Highest zone-center phonon (calculated without LO-TO splitting): calculated and measured

orthorhombic SiP (Cmc21)
- calculated, r²SCAN+rVV10: 553 cm⁻¹
- experiment: 554 cm⁻¹ (polarised Raman)

double perovskite Sr2CuWO6
- calculated, r2SCAN: 842 cm⁻¹
- experiment: 857 cm⁻¹ (polycrystal, 295 K, Raman)

ThCr2Si2-type BaNi2As2
- calculated, PBEsol: 249.8 cm⁻¹
- calculated, PET-OMat-S (machine-learned potential): 230 cm⁻¹
- calculated, r2SCAN: 244 cm⁻¹
- experiment: 235.2 cm⁻¹ (tetragonal ThCr2Si2-type, single crystal, 300 K, polarised Raman scattering)

Tl3VSe4 (I-43m)
- calculated, r2SCAN: 374.2 cm⁻¹
- calculated, PBEsol: 373.1 cm⁻¹
- calculated, PBE: 360.7 cm⁻¹
- experiment: 365.9 cm⁻¹ (300 K, Raman)
- experiment: 366 cm⁻¹ (at 300 K, by Raman spectroscopy)